Calculated properties

formula & symmetry & case & experiment & functional & cell volume per atom [A^3/atom] \\
\hline
Mg$_{2}$HgZn$_{2}$Se$_{5}$ & I$\bar{4}$m2 & at 1.5 GPa & - & DFT-r2SCAN & 25 \\
ZrMoS$_{4}$ & Pm & - & - & HSE06+D3(BJ) & 18 \\
GeGaSbSe & P3m1 & - & - & r2SCAN+D3(BJ)-ATM & 27 \\
BaCu$_{2}$O$_{2}$ & I4$_{1}$/amd & - & volume = 16.48 Å³/atom (diffraction) & DFT-PBEsol & 16 \\
AgSnP & R3m & - & - & PET-OMat-S+D3(BJ) (machine-learned potential) & 27 \\
fluorite-type nickel disilicide & - & +3% uniaxial strain along [110] & unstrained NiSi2 (Fm-3m): volume = 13.17 Å³/atom (diffraction) & optB88-vdW & 14 \\
NaLiTe & F$\bar{4}$3m & - & NaLiTe (Pnma): volume = 25.07 Å³/atom (diffraction) & AM05 & 28 \\
MgO$_{2}$ (magnesium peroxide) & Immm & - & - & PET-OMat-S (machine-learned potential) & 10 \\
Mg$_{3}$Cd$_{3}$Se$_{2}$Te$_{4}$ & P3m1 & - & - & DFT (LDA) & 31 \\
NbRuMo4 & P3m1 & - & - & DFT-PBEsol & 15 \\
ScPtC$_{2}$ & P4/nmm & - & - & PET-OMat-S (machine-learned potential) & 12 \\
YScTe & P4/nmm & - & - & MACE-MPA-0 (machine-learned potential) & 25 \\